Computed values

Crystal & Symmetry & System & Functional & Remark & Computed energy gap [eV] & expt. \\
\hline
Mg$_2$GeSe$_4$ & Pnma & - & HSE06 hybrid DFT & - & 2.4 & band gap = 2.02 eV (orthorhombic, single crystal) \\
CeCmO$_4$ & R$\bar{3}$m & - & HSE06 hybrid DFT & - & 0.4 & - \\
NiTa3S6 & P6322 & - & r2SCAN meta-GGA & - & 0.0 & band gap = 0 eV (metallic, no gap) \\
Sc$_4$Zr$_3$O$_{12}$ & R$\bar{3}$ & - & HSE06 hybrid DFT & - & 5.5 & - \\
In$_2$WO$_6$ & P321 & - & HSE06 hybrid DFT & - & 4.3 & - \\
LaZnPO & P4/nmm & - & HSE06 hybrid DFT & - & 1.4 & band gap = 1.5 eV (approximate) \\
In$_3$SbSe$_3$ & P3m1 & - & HSE06 hybrid DFT & - & 0.6 & - \\
Sr$_4$SiTeSe & Pnma & - & G0W0 with spin-orbit coupling & - & 1.1 & - \\
Mn3PtO4(OH)8 & P-1 & - & HSE06 hybrid DFT & - & 2.3 & - \\
CdBe4Te5 & Cmc21 & - & r2SCAN+rVV10 & - & 2.3 & - \\
PtSiS & Pca21 & - & G0W0 with spin-orbit coupling & - & 1.8 & - \\
ZnGaON & R3m & - & HSE06 hybrid DFT & - & 2.5 & - \\
ordered Rb0.25K0.75Cu3Se2 & #166 & - & HSE06 hybrid DFT & - & 2.0 & - \\
Y$_6$PtTe$_5$ & P$\bar{3}$m1 & - & HSE06 hybrid DFT & - & 0.0 & - \\
Ta2V3S8 & C2/m & - & HSE06 hybrid DFT & - & 0.6 & - \\
full-Heusler Ru$_2$TaAl & - & - & HSE06 hybrid DFT & - & 0.4 & - \\
Ir$_2$Ga$_3$ & Immm & nonmagnetic calculation & r2SCAN meta-GGA & - & 0.0 & - \\
NdZnSbO & P4/nmm & - & HSEsol & 4f levels left out & 0.8 & - \\
Sr$_4$WO$_7$ & P2$_1$ & - & HSE06 hybrid DFT & - & 4.4 & - \\
scheelite-type PbWO$_4$ & I4$_1$/a & - & HSE06 hybrid DFT & - & 4.4 & band gap = 3.9 eV (scheelite) \\
MgZnBeTe$_3$ & P1 & - & HSEsol & - & 3.0 & - \\
LiHgAl3Si3O12 & P-1 & - & r2SCAN meta-GGA & - & 3.6 & - \\
Cu$_{3}$TmI$_{3}$Cl$_{3}$ & P31m, No. 157 & - & HSE06 hybrid DFT & 4f levels left out & 1.5 & - \\
Sn32GeS7F48 & R3 & - & HSE06 hybrid DFT & - & 1.1 & - \\
OsTeSe & P2$_1$3 & - & r2SCAN meta-GGA & without spin-orbit coupling & 0.2 & - \\
K4NbAlAs4 & I222 & - & HSE06 hybrid DFT & - & 1.2 & - \\
BiB3O6 & Pca21 & - & DD-RSH-CAM with spin-orbit coupling & - & 5.5 & BiB3O6 (C2): band gap = 4.55 eV (single crystal) \\
Zn(NO$_3$)$_2$ & Pa$\bar{3}$ & - & HSE06 hybrid DFT & - & 5.7 & - \\
KCu$_3$Ni$_3$Sc(P$_2$O$_7$)$_4$ & P1 & - & r2SCAN+U & - & 1.8 & - \\
Ag2MoO4 & Fddd & - & HSE06 hybrid DFT & - & 2.9 & Ag2MoO4 (Fd-3m): optical gap = 3.38 eV (the highest of five samples, the lowest being 3.30 eV, at an unstated temperature, by diffuse reflectance, on a powder) \\
Sc$_3$In(SH)$_4$S$_4$ & P3m1 & - & HSE06 hybrid DFT & - & 2.4 & - \\
NaPr$_2$RuO$_6$ & P2$_1$/c & - & HSE06 hybrid DFT & 4f levels left out & 2.8 & - \\